Computed values

We ran PBE on a Bi-on-Ge substitution in cubic Ge₃N₄ (germanium(IV) nitride) [I4̄3d] (1 in 12) and found that its ΔE_sub is 3.8 eV.
When a Ge-on-As substitution in ThCr2Si2-type As₂BaRu₂ [I4/mmm] (1 in 10) is calculated with PBEsol (remark: doubtful: it includes the strain energy of another functional's geometry), the ΔE_sub is 0.6 eV.
We ran r2SCAN on monoclinic GaIn₂N₆Sc₃(100) surface [C2/m] (4.8 Å film) and found that its surface energy γ is 2.2 J/m2.
When B1 hafnium mononitride(110) surface (19.3 Å film) is calculated with PBE, the mean nearest-neighbour (NN) spacing is 2.229 Å, the geometric slab thickness excluding atomic radii is 17.49 Å and the minimum nearest-neighbour distance is 2.143 Å.
We ran r2SCAN+D3(BJ)-ATM on elpasolite dipotassium sodium aluminum hexafluoride(110) surface (8.6 Å film) and found that its conduction band minimum below the vacuum level is 1.6 eV.
We ran SevenNet-l3i5 (machine-learned potential) on Pb4HfSnSb2O13 [Cm] and found that its vt (polycrystal) is 2.808 km/s and its Debye temperature ΘD from the average sound velocity is 379.3 K.
When the (11-20) surface of InGaNSb [R3m] (3.9 Å film) is calculated with PBEsol, the conduction band minimum below the vacuum level is 3.6 eV.
We ran PET-OMat-S (machine-learned potential) on the (11-20) surface of LiAlS2 [P3m1] (11.3 Å film) and found that its surface energy γ is 0.2 J/m2.
We ran PBEsol on hcp Ni [P63/mmc] and found that its density of states N(E) averaged over approximately EF ± 0.2 eV is 1.973 states/eV per atom, its average band velocity magnitude at EF is 2.158 10⁵ m/s, its electron spin polarization in an energy window around EF is -82.91 % and its highest spin magnetic moment among all atomic sites is 0.612 Bohr magnetons. Experiment gives Ni (Fm-3m) an ordered moment of 0.62 μB (for Ni, neutron scattering).
We ran PBE on rhombohedral MnTe₂Zn(112̄0) surface [R3m] (4.3 Å film) (remark: not the ground state) and found that its conduction band minimum below the vacuum level is 4.0 eV.
When cubic GePb(110) surface [F4̄3m] (4.6 Å film) is calculated with PBE, the computed minimum direct energy gap is 0.808 eV.
We ran revPBE on the (100) face of stishovite (silicon dioxide) (18.9 Å film) and found that its conduction band minimum below the vacuum level is 3.5 eV. When SiO2 (amorphous) is measured, the electron affinity is 0.9 eV (300 K, approximate).
We ran PBE+U on Cs2CuF6 [Fm-3m] (remark: doubtful: the average over energy may be far from the value at the Fermi level itself, and can even change the other way) and found that its density of states N(E) averaged over approximately EF ± 0.4 eV is 0.461 states/eV per atom and its electron spin polarization in an energy window around EF is 59.89 %.
We ran r2SCAN on the neutral Ti self-interstitial in cubic TiSiO₄ (titanium orthosilicate) [F4̄3m] (24-atom cell, from the pure elements) (remark: doubtful: it includes the strain energy of another functional's geometry) and found that its defect formation energy is 2.2 eV.
When S substituting for O (site 2 of 3) in β-Li3PO4 [Pmn21] (1 in 16) is calculated with LAK, the computed largest energy gap near the Fermi level is 5.736 eV and the computed E_LUMO − E_HOMO is 5.736 eV. Experiment gives undoped Li3PO4 (γ, Pnma) a band gap of 8.0 eV (single crystal).
We ran PBEsol on a neutral Ga vacancy (site 3 of 4) in rhombohedral As₅Ga₆Sb [R3] (24-atom cell) and found that its average outward displacement of the defect's nearest neighbors is -0.233 Å and its maximum host-atom displacement is 0.279 Å.
When rhombohedral InO₆TlV₂ [R3] is calculated with PBEsol, the computed band gap is 2.0 eV.
We ran PET-OMAD-S+D3(BJ) (machine-learned potential) on a two-dimensional crystal of rhombohedral MoSeTe [R3m] (1 layer) and found that its energy of cleavage is 1.0 J/m2.
When a Si-on-In substitution in rhombohedral ordered Al₀.₅In₀.₅ [R3̄m] (1 in 16) is calculated with SevenNet-0 (machine-learned potential), the ΔE_sub is 0.4 eV.
When tetragonal AsGa₃Sb₂ [I4̄m2] is calculated with PBEsol, the mean atomic volume is 27 Å3/atom.
When rhombohedral ordered Cd₀.₈Hg₀.₂S(112̄0) surface [R3m] (4.1 Å film) is calculated with PBEsol, the computed minimum direct energy gap is 1.865 eV.
When rhombohedral O₁₂Sc₄TiZr₂ [R3̄] is calculated with SevenNet-0+D3(BJ) (machine-learned potential), the B0 is 177 GPa.
When a neutral Au vacancy in MgAgAs-type AuPbY (24-atom cell, from the pure elements) is calculated with PBE, the defect formation energy is 1.5 eV.
We ran r2SCAN+rVV10 on Sn3Ge5 [P-43m] and found that its mean atomic volume is 27 Å3/atom.